Simulation summary

monoclinic C$_{14}$H$_{20}$CuF$_{12}$N$_2$O$_2$ [P2/c, #13], under 1.5 GPa; HSE06+D3; cell volume per atom 8.7 A^3/atom [observed: C14H20CuF12N2O2 (P2/c) at ambient pressure: volume = 10.31 Å³/atom (295 K, diffraction)]
tetragonal Ag$_2$CoI$_4$ (silver cobalt iodide) [P$\bar{4}$2m, #111], parallel spins; sX-LDA; calculated band gap 3.07 eV
hexagonal V$_5$Ge$_3$ (vanadium germanide) [P6$_3$/mcm, #193], biaxially strained by +3% in the (0001) plane; r2SCAN meta-GGA (remark: doubtful); calculated band gap 0.00 eV [observed: unstrained V5Ge3 (I4/mcm): band gap = 0 eV (metallic, no gap)]
C4S6 [P21/c]; r2SCAN+D3(BJ); hole eff. mass (directional harmonic avg.) 1.849 mₑ
trigonal Co-Pd-Au-In compound CoPdAu$_2$In [P3m1, #156]; HISS; calculated band gap 0.00 eV
orthorhombic NiLuO$_3$, [010]–[100] shear strain: +6.75%; DFT (PBEsol); D(E) averaged from about 0.4 eV below to about 0.4 eV above E$_F$ 0.306 states/eV per atom; spin polarisation near the Fermi level 2.47 %; largest on-site spin moment 0.642 Bohr magnetons; total energy per atom referenced to zero strain 15.26 meV per atom; τ$_{shear}$ 7.193 GPa [observed: NiLuO3 (Pnma): ordered moment = 1.4 μB (for Ni, the larger of two Ni sites' moments, at 2 K, by neutron diffraction, on a powder)]
tetragonal Sc-Ga compound Sc$_5$Ga$_3$ [P4/mmm, #123]; MACE-MPA-0 (machine-learned potential) (remark: doubtful: it relaxed to a cell whose proportions differ from the given one's by over 8%); ΔH$_f$ -0.47 eV per atom [observed: Sc5Ga3 (P63/mcm): formation enthalpy = -475.2 kJ/mol (powder, 298 K, direct synthesis calorimetry)]
orthorhombic Co-Pt-Al compound Co$_2$PtAl$_3$ [Cmmm, #65]; MACE-MPA-0 (machine-learned potential) (remark: doubtful: it relaxed to a cell whose proportions differ from the given one's by over 8%); ΔH$_f$ -0.70 eV per atom
L21 SnCuNi$_2$; MS1; cell volume per atom 12.8 A^3/atom [observed: volume = 13.05 Å³/atom (diffraction)]
Pt5SnSb [P4/mmm]; SevenNet-l3i5 (machine-learned potential) (remark: without LO-TO splitting); highest-frequency Γ mode without LO–TO splitting 191 cm-1
monoclinic SrBaNa$_2$B$_2$O$_6$ [Cm, #8], biaxially strained by +2% in the (100) plane; HSE06 hybrid DFT; calculated E$_g$ (direct) 5.290 eV; total energy per atom referenced to zero strain 4.075 meV per atom; average in-plane normal stress (+ tensile, − compressive) 2.535 GPa
hexagonal Nb-Ni compound Nb$_4$Ni$_3$ [P6/mmm, #191]; r2SCAN meta-GGA; elastic stiffness coefficient c$_{33}$ 405.9 GPa; elastic stiffness coefficient c$_{44}$ 86.44 GPa; Poisson's ratio from the Hill-averaged bulk and shear moduli 0.274; longitudinal acoustic velocity (polycrystalline average) 6.298 km s⁻¹; polycrystalline transverse sound velocity 3.513 km s⁻¹; Debye temperature Θ$_D$ from the average sound velocity 476.3 K
orthorhombic ZnRuLaSr$_3$O$_8$ [Amm2, #38], biaxially strained by -0.8% in the (100) plane; r2SCAN meta-GGA; net spin moment 0.21 μ_B/atom
tetragonal HfAc$_2$N$_2$O$_2$ [I4/mmm, #139]; DFT (PBEsol); elastic stiffness coefficient c$_{33}$ 298.6 GPa; elastic stiffness coefficient c$_{44}$ 63.65 GPa; median of the energy distribution of optical transitions 6.100 eV; Poisson's ratio from the Hill-averaged bulk and shear moduli 0.278; longitudinal acoustic velocity (polycrystalline average) 5.131 km s⁻¹; polycrystalline transverse sound velocity 2.845 km s⁻¹
trigonal MoBaAsO$_6$ [P$\bar{3}$1c, #163]; r2SCAN meta-GGA; cell parameter a 5.165 Å; c 11.32 Å; ρ 5.131 g/cm^3; mean nearest-neighbour distance 1.961 Å
trigonal Ba-La-Co-Cu compound Ba$_3$La$_6$CoCu$_2$ [P$\bar{3}$1c, #163]; HSEsol; D(E) averaged from about 0.4 eV below to about 0.4 eV above E$_F$ 1.288 states/eV per atom
rhombohedral HfTaC$_2$ (hafnium tantalum carbide) [R$\bar{3}$m, #166], biaxially strained by -3% in the (10$\bar{1}$0) plane; r2SCAN meta-GGA (remark: doubtful); total energy per atom referenced to zero strain 46.07 meV per atom
orthorhombic Ru$_6$Al$_5$Si (ruthenium aluminum silicide) [Cmmm, #65]; PET-MAD-S 1.6 (machine-learned potential) (remark: without LO-TO splitting); highest-frequency Γ mode without LO–TO splitting 375 cm-1
Zr2Mo2CN3 [Imm2], +0.5% uniaxial strain along [010]; PBEsol+DMFT; calculated band gap 0.00 eV
rhombohedral Sb$_2$AsTe [R$\bar{3}$m, #166]; DFT (PBEsol); cell parameter a 4.124 Å; c 21.92 Å; ρ 6.885 g/cm^3; mean nearest-neighbour distance 2.950 Å
tetragonal SmMnGe (samarium manganese germanide) [P4/nmm, #129]; HSE06 hybrid DFT; net spin moment 3.49 μ_B/atom
monoclinic SrCaFeN$_2$ (strontium calcium iron nitride) [C2/m, #12], lattice parameters set to BaCaFeN$_2$ values; DFT (PBEsol); net spin moment 0.39 μ_B/atom
rhombohedral Ti$_3$Si$_4$C$_7$ [R3m, #160], under 4.5 GPa; WC; calculated E$_g$ (direct) 1.159 eV
NbRuGe [P-6m2]; DFT (PBEsol); Debye temperature Θ$_D$ from the average sound velocity 417.4 K
tetragonal Ta-Ti-Rh compound TaTiRh$_2$ [P4/mmm, #123]; PET-OMat-S (machine-learned potential); cell volume per atom 15.7 A^3/atom
tetragonal Lu-Sc-Al compound Lu$_4$ScAl$_5$ [P4/mmm, #123]; PET-OMat-S (machine-learned potential); B$_0$ 69 GPa
rhombohedral Pd$_4$HgO$_8$ (palladium mercury oxide) [R$\bar{3}$m, #166]; SevenNet-l3i5 (machine-learned potential); cell volume per atom 15.4 A^3/atom
tetragonal Hf-Ti-Ga compound HfTi$_5$Ga$_4$ [P4/m, #83]; DFT-LDA; D(E) averaged from about 0.2 eV below to about 0.2 eV above E$_F$ 1.137 states/eV per atom
orthorhombic Zr-Ni-Pd compound Zr$_2$NiPd [Pmc2$_1$, #26]; MACE-MPA-0 (machine-learned potential); modulus of rigidity (Hill average) 33.16 GPa; E$_{Hill}$ 91.15 GPa; Poisson's ratio from the Hill-averaged bulk and shear moduli 0.374; longitudinal acoustic velocity (polycrystalline average) 4.546 km s⁻¹; polycrystalline transverse sound velocity 2.037 km s⁻¹; Debye temperature Θ$_D$ from the average sound velocity 260.8 K
double perovskite NbLaCa$_2$O$_6$, under uniaxial strain of -1% in the [001] direction; r2SCAN meta-GGA; average electron effective mass 1.17 mₑ
Nb3S [Pm-3n]; r2SCAN meta-GGA; D(E) averaged from about 0.2 eV below to about 0.2 eV above E$_F$ 0.513 states/eV per atom
tetragonal In$_2$ZnGeAs$_4$ [I$\bar{4}$2m, #121], lattice parameters set to ZnIn$_2$SnAs$_4$ values; PET-OMat-S (machine-learned potential); elastic stiffness coefficient c$_{44}$ 36.56 GPa; Poisson's ratio from the Hill-averaged bulk and shear moduli 0.215; longitudinal acoustic velocity (polycrystalline average) 3.983 km s⁻¹; polycrystalline transverse sound velocity 2.399 km s⁻¹; Debye temperature Θ$_D$ from the average sound velocity 260.1 K